crystal & symmetry & system & method & remark & magnetic moment [μ_B/atom] & measured \\
\hline
CoErGa5 & P4/mmm & - & r²SCAN & - & 0.4 & - \\
Se5V2 & Pmmn & - & PBEsol & - & 0.1 & - \\
L12 FePd3 & - & - & vdW-DF & - & 1.1 & saturation moment per atom 1.09 μB (experimental moment per formula unit) \\
Li4Mn3Nb3O16Te2 & Cm & - & HSE06 & not the ground state & 0.5 & - \\
Bi2FeGaO6 & R3 & - & HSE06 & - & 0.5 & - \\
Sr2Cu3O4Br2 & I4/mmm & -0.5% uniaxial strain along [001] & r²SCAN & - & 0.1 & - \\
R-phase bismuth ferrite & - & - & HSEsol & - & 0.0 & BiFeO3 (perovskite): saturation moment per atom 0.01 μB (in a saturating field, 5 K, weak ferromagnetism of canted antiferromagnet, epitaxial film, SQUID magnetometry) \\
Mn8SiZr3 & P3m1 & in the ferromagnetic phase & PBEsol & - & 0.0 & - \\
CuRh & P-6m2 & +1% (0001) biaxial strain & PBEsol & doubtful & 0.1 & - \\
nickel ferrite & Fd-3m & pressurized to 5 GPa & revTPSS & - & 0.6 & NiFe2O4 (spinel, Fd-3m) at ambient pressure: saturation moment per atom 0.329 μB (low temperature) \\
orthorhombic yttrium chromite & - & -1.5% (001) biaxial strain & PBE & not the ground state & 0.6 & - \\
W2TaReS8 & P-6m2 & -1% uniaxial strain along [11-20] & r2SCAN+D3(BJ) & - & 0.1 & - \\